Al3PAs2 (No. 36) by SevenNet-0 (machine-learned potential) → cell volume per atom 22.6 Å³ per atom
TiZr3S8 (No. 166) by MACE-MPA-0+D3(BJ) (machine-learned potential) → cell volume per atom 21.9 Å³ per atom
Y2Pd6B (R-3m) by DFT (LDA) → cell volume per atom 15.3 Å³ per atom
Ag9Cu (P2/m) by DFT-PBEsol → cell volume per atom 16.2 Å³ per atom
Rh2Ca2SiGeN2 (No. 11) by PET-OMAD-S (machine-learned potential) → cell volume per atom 15.8 Å³ per atom
Ni2Fe2Zr7HfAs4 (No. 8) by DFT-r2SCAN → cell volume per atom 17.6 Å³ per atom
PbZrF6 (Fm-3m) by DFT-r2SCAN → cell volume per atom 22.3 Å³ per atom
GaInPt (No. 216) by N12 → cell volume per atom 19.6 Å³ per atom
Cd5MgHg2Te8 (No. 6) by PET-OMat-S (machine-learned potential) → cell volume per atom 36.3 Å³ per atom
Mn4Fe2Pd2CoNi3 (I4mm) by DFT-PBEsol → cell volume per atom 12.3 Å³ per atom
Ir3CoSb4P4 (No. 1) by DFT-r2SCAN → cell volume per atom 18.1 Å³ per atom
Tl3AsSe3 (R3m) by DFT-r2SCAN → cell volume per atom 30.1 Å³ per atom; vs experiment: volume 28.50 Å³/atom (diffraction)
CoLa2Si2 (No. 12) by DFT-r2SCAN → cell volume per atom 22.3 Å³ per atom
SnGePt2O8 (Immm) by DFT-HSE06 → cell volume per atom 10.7 Å³ per atom
Nb2Te (No. 12) by DFT-r2SCAN → cell volume per atom 20.9 Å³ per atom
ZnNaRbS2 (No. 15) by DFT-HSE06 → cell volume per atom 25.8 Å³ per atom
monoclinic aluminum niobate by PET-OMat-S (machine-learned potential) → cell volume per atom 12.2 Å³ per atom
ZrAg3LiSe4 (No. 215) by DFT-r2SCAN → cell volume per atom 26.3 Å³ per atom
Sc2YLa3O6 (No. 12) by DFT-r2SCAN → cell volume per atom 20.0 Å³ per atom
InMg6Ba2 (No. 12) by r²SCAN+D3(BJ) → cell volume per atom 29.7 Å³ per atom
Sb2AsTeSe (No. 12) by rev-vdW-DF2 → cell volume per atom 28.1 Å³ per atom
AlMnSi (No. 62) by PET-OMat-S (machine-learned potential) → cell volume per atom 12.1 Å³ per atom
Ga3P2Sb (No. 8) by DFT-r2SCAN → cell volume per atom 22.9 Å³ per atom
AcLaBa2O4I2 (No. 38) by DFT-r2SCAN → cell volume per atom 26.7 Å³ per atom